Q: What does DFT (r2SCAN) give for 197Au Mössbauer spectroscopy of KAuC2 (space group P4/mmm, #123)?
A: The Mössbauer quadrupole splitting of gold is -10.60 mm/s, the EFG tensor eigenvalue V_zz for Au is -99.9 ×10²¹ V/m² and the gold electric field gradient (EFG) asymmetry parameter is 0.00.

Q: What does r²SCAN+U give for Sr2La3Ti2O10 (space group Pm)?
A: The 5d orbital population per La atom (occupied states) is 1.2, the mean energy of the filled lanthanum 5d states measured from the valence band edge is -5.15 eV, the 4f orbital population per La atom (occupied states) is 0.2, the mean energy of the filled lanthanum 4f states measured from the valence band edge is -4.22 eV, the 3d orbital population per Ti atom (occupied states) is 2.0 and the mean energy of the filled titanium 3d states measured from the valence band edge is -4.82 eV.

Task: estimate the r²SCAN + spin-orbit coupling result for CrNi12Ga3 (space group P4/mmm, #123).
Answer: magnetic anisotropy constant K -0.099 MJ/m³ and magnetic anisotropy energy (MAE) -0.11 meV per magnetic atom

Q: What does DFT (r2SCAN) give for In5Ga2 (space group P-1, #2)?
A: The energy above the convex hull is 60 meV/atom.

Task: estimate the r²SCAN+rVV10 with HSE06 band edges result for P-4m2 Ga2AsP(001) [zincblende (100)] on F-43m CuCl(100), fit 2 (remark: not checked against measurements).
Answer: VBO (Ga2AsP relative to CuCl) 0.11 eV

Task: estimate the r²SCAN with HSE06 band edges result for a substitutional Cl impurity at the O site in BaNb2O6 (space group Pbam, #55) (Wyck. 4h, x/a = 0.2, y/b = 0.54, z/c = 0.5) (remark: further charges may be stable).
Answer: (+1/0) thermodynamic transition level below the conduction band edge 0.43 eV

Task: estimate the DFT (r2SCAN) result for 197Au Mössbauer spectroscopy of Zr8Ni3Au (space group C222, #21).
Answer: Mössbauer quadrupole splitting of gold 0.67 mm/s, EFG tensor eigenvalue V_zz for Au 6.21 ×10²¹ V/m² and gold electric field gradient (EFG) asymmetry parameter 0.29

Q: What does DFT (r2SCAN) give for Li4Pt2CdZn (space group P-4m2)?
A: The EFG tensor eigenvalue V_zz for Pt is 2.89 ×10²¹ V/m² and the platinum electric field gradient (EFG) asymmetry parameter is 0.74.

Q: What does GW (G0W0 from r²SCAN) give for AgTaO(SeO3)2 (space group Cmcm, #63)?
A: The theoretical band gap is 4.6 eV.
Experimentally, it has a band gap of 3.55 eV (powder, 295 K, diffuse reflectance).

Q: What does hybrid DFT (HSE06) give for conduction electrons in Cu3Ta7O19 (space group P63/m, #176)?
A: The thermopower S with 1e+18 carriers/cm³ at 900 K is -686 uV/K, the thermopower S with 1e+19 carriers/cm³ at 900 K is -487 uV/K, the thermopower S with 1e+20 carriers/cm³ at 900 K is -290 uV/K and the thermopower S with 1e+21 carriers/cm³ at 900 K is -102 uV/K.

Task: estimate the GW (G0W0 from r²SCAN) result for CdZn2O3 (space group Cc, #9).
Answer: theoretical band gap 2.0 eV

Q: What does r²SCAN+rVV10 give for trigonal AlAsO4(01-12) covered by cubic NaH(100)?
A: The interfacial work of separation is 1.23 J/m² and the interface dipole is -1.81 eV.

Q: What does DFT (r2SCAN) give for the complex formed by a substitutional N impurity at the O site and a vacancy on the O sublattice in rhombohedral LaAlO3?
A: The metastable (+4/+3) thermodynamic transition level above the valence band edge is 0.05 eV.

Q: What does DFT (r2SCAN) give for BaAu6Si (space group R-3m, #166)?
A: The magnitude of the Au quadrupole coupling constant is 207 MHz and the highest Au NQR frequency is 109 MHz.

Task: estimate the r²SCAN+rVV10 and r²SCAN result for InAlS3 (space group Cmc21, #36).
Answer: polaron effective mass m_p* (holes) 1.7 m_e

Q: What does DFT (r2SCAN) give for AgCu4F7 (space group Imm2, #44)?
A: The square root of the per-axis mean-square displacement (MSD) of Ag at 298 K is 0.173 angstrom, the square root of the per-axis mean-square displacement (MSD) of Cu at 298 K is 0.115 angstrom and the square root of the per-axis mean-square displacement (MSD) of F at 298 K is 0.145 angstrom.

Q: What does r²SCAN+rVV10 with HSE06 band edges give for a tetragonal Cu2ZnSiTe4(001)/tetragonal Pb2ZrTiO6(110) [perovskite (100)] stack (remark: this method missed its lab check)?
A: The CBO (Cu2ZnSiTe4 relative to Pb2ZrTiO6) is -0.78 eV.

Task: estimate the r²SCAN + spin-orbit coupling result for Zr3Fe5Co3Al (space group R3m, #160).
Answer: μ_orb of Al (spins ∥ c) -0.003 Bohr magnetons and m_orb(Al) for M ∥ a -0.003 Bohr magnetons

Q: What does r²SCAN + spin-orbit coupling give for NbCoRu (space group C2/m, #12)?
A: The magnetic anisotropy constant K is 0.56 MJ/m³ and the magnetic anisotropy energy (MAE) is 0.15 meV per magnetic atom.

Q: What does DFT (r2SCAN) give for Au6Zn12Ga (space group R-3)?
A: The EFG tensor eigenvalue V_zz for Au is 10.9 ×10²¹ V/m², the gold electric field gradient (EFG) asymmetry parameter is 0.52, the magnitude of the Au quadrupole coupling constant is 145 MHz and the highest Au NQR frequency is 75.5 MHz.

Q: What does r²SCAN + spin-orbit coupling give for CrIr8 (space group I4/mmm, #139)?
A: The magnetic anisotropy energy (MAE) is -2.8 meV per magnetic atom.

Task: estimate the DFT (r2SCAN) result for the Er5Ga3/α-Ga2O3(0001) interface.
Answer: interfacial energy γ -3.89 J/m²

Q: What does DFT (r2SCAN) give for SrLa2Y (space group R-3m, #166)?
A: The magnitude of the La quadrupole coupling constant is 7.08 MHz, the highest La NQR frequency is 1.52 MHz and the EFG tensor eigenvalue V_zz for Y is 3.01 ×10²¹ V/m².

Task: estimate the r²SCAN + spin-orbit coupling result for CrZrTe4 (space group P2/m, #10).
Answer: Cr orbital moment for magnetization along [1 0 0.80] 0.037 Bohr magnetons, Zr orbital moment for magnetization along [1 0 0.80] 0.008 Bohr magnetons, Cr orbital magnetic moment (spin quantization axis along b) 0.037 Bohr magnetons and Zr orbital magnetic moment (spin quantization axis along b) 0.012 Bohr magnetons

Q: What does r²SCAN+U give for a randomly mixed alloy of CaV0.375Sn0.625O3 (space group Pnma, #62)?
A: The net spin magnetic moment per atom is 0.00 μB/atom and the excess volume over the linear Vegard interpolation between end members is 0.5 %.

Q: What does r²SCAN+rVV10 with HSE06 band edges give for a hexagonal SrCuAs(10-10)/orthorhombic BaAu2P4(001) stack?
A: The VBO (SrCuAs relative to BaAu2P4) is 0.80 eV and the CBO (SrCuAs relative to BaAu2P4) is 0.55 eV.

Task: estimate the r²SCAN + spin-orbit coupling result for Ca2CdAs2 (space group Cmc21, #36).
Answer: undoped thermopower S at 600 K with relaxation time inversely proportional to the DOS -866 uV/K

Q: What does DFT (r2SCAN) give for Ca3Ir4Si4 (space group I-43m, #217)?
A: The EFG tensor eigenvalue V_zz for Ir is -7.14 ×10²¹ V/m² and the iridium electric field gradient (EFG) asymmetry parameter is 0.00.

Task: estimate the r²SCAN with HSE06 band edges result for O vacancy in AgNb3O8 (space group Ibam) (site 8j at 0.11 0.57 0, in equilibrium with the phases into which the crystal would decompose).
Answer: formation energy at the VBM for charge state +2 -1.82 eV

Task: estimate the r²SCAN with HSE06 band edges result for a substitutional Al impurity at the Ti site in normal spinel Mg2TiO4 (in the growth environment that most promotes this defect) (remark: further charges may be stable).
Answer: formation energy with the Fermi level at midgap 0.47 eV

Q: What does r²SCAN+U with HSE06's shift give for (SiO2)0.958(La2O3)0.042 glass (remark: a learned potential made the glass)?
A: The theoretical Tauc band gap is 6.846 eV and the index of refraction (n) for 633 nm light is 1.521.

Task: estimate the hybrid DFT (HSE06) result for Tl3HSe2O8 (space group C2/m, #12).
Answer: theoretical smallest valence-to-conduction band separation at the same k-point 4.98 eV